First-principles data

formula; symmetry; system; experiment; theory; remark; volume per atom [A^3/atom]
Cd2Ag3; Immm; -4.5% uniaxial strain along [001]; -; optB88-vdW; -; 18.6
SrPt3P; P4mm; -; -; vdW-DF2; -; 20.8
Zr2TaRh; P4/mmm; -; -; PET-OMat-S (machine-learned potential); -; 19.1
Rb3ICl2F6; C2/m; -; -; vdW-DF2; doubtful: it relaxed to a cell whose proportions differ from the given one's by over 8%; 27.9
CsPbBr2Cl; Cmc21; -; -; PET-OMat-S (machine-learned potential); -; 39.1
Li2RaPbSe4; I-42m; -; -; PET-MAD-S 1.6 (machine-learned potential); -; 29.6
FrCs3Pt2H4; Amm2; -; -; PBEsol; -; 25.2
ZnRh2O4 spinel; -; -; volume 11.12 Å³/atom (diffraction); r2SCAN; -; 11.0
SrMgAg5; I-4m2; -1.5% uniaxial strain along [001]; -; r2SCAN; -; 20.5
Fe2Al3Ga; C2; -; -; PBEsol; -; 12.5
GaAl3N2As2; Cmm2; -; -; r2SCAN; -; 15.8
Li2H4O2BrI; Pmm2; uniaxial strain ∥ [001]: +0.5%; -; PBEsol; -; 13.6
InGa2As2Sb; Cm; -; -; HSE06; -; 26.8
B8 MgTe; -; -; MgTe (P63mc): volume 33.00 Å³/atom (diffraction); LDA+SOC; -; 25.1
SrCO3; R3m; uniaxial strain ∥ [0001]: -1.5%; unstrained SrCO3 (Pnma): volume 12.84 Å³/atom (diffraction); BEEF-vdW; -; 13.6
HfNb2TiN2; Pm; -; -; r2SCAN+SOC; -; 13.6